First-principles data

fergusonite LuNbO4 in C2/c / HSE06 hybrid DFT / crystal density: 7.729 g/cm3 / mean nearest-neighbour distance: 1.937 angstrom / unit-cell parameter a: 6.985 angstrom / unit-cell edge length b: 10.86 angstrom / length of lattice vector c: 5.040 angstrom / angle β between the conventional lattice vectors a and c: 131.8 deg; vs measured: a = 6.981, b = 10.827, c = 5.041 Å (single crystal, single-crystal X-ray diffraction, on the paper's own axes)
Sc₂Au₂SnGe in P4̄m2 / r2SCAN meta-GGA / crystal density: 8.743 g/cm3 / mean nearest-neighbour distance: 2.740 angstrom / average nearest-neighbor distance around Sn (CN = 4): 2.786 angstrom / average nearest-neighbor distance around Ge (CN = 4): 2.717 angstrom